DFT (PBEsol) gives K4ZnP2 (potassium zinc phosphide) (space group R-3m) a cell volume per atom of 33.3 A^3/atom. In the lab, K4ZnP2 (R-3m) shows a volume of 34.53 Å³/atom (diffraction).
DFT-LDA predicts that nitratine (NaNO3) (space group R-3c) (+1.5% biaxial strain in the (11-20) plane, other dimensions held) has a me* of 2.42 m₀.
SevenNet-0+D3(BJ) (machine-learned potential) predicts that PbSrZr2O6 (lead strontium zirconium oxide) (space group Cmmm) has a bulk modulus of 154 GPa.
DFT (PBE) predicts that Al1 Ga1 N2 O8 (space group C2) has a total (electronic + ionic) dielectric constant of 6.4.